We ran PET-OMAD-S (machine-learned potential) on h-Al2Ti (+2% strain applied along the [010] axis) and found that its E_strained − E_unstrained is 2.775 meV per atom and its axial stress under uniaxial loading (tensile positive) is 3.084 GPa.
When Fe (Im-3m) (-1.6% biaxial strain in the (001) plane) is calculated with GGA-PBE, the total magnetic moment per atom is 2.08 Bohr magnetons per atom. In experiments on unstrained Fe (bcc, Im-3m), the saturation moment per atom is 2.2 μB.
We ran r²SCAN on HfO6SiSr2 (P4/mmm) (under 5 GPa) (remark: doubtful) and found that its directional harmonic mean hole mass ⟨1/mh*⟩⁻¹ is 1.291 mₑ.
When Cs2I6MnPt (P-3m1) is calculated with PET-OMat-S (machine-learned potential) (remark: without LO-TO splitting), the maximum zone-center phonon frequency (no LO-TO splitting) is 127 cm⁻¹.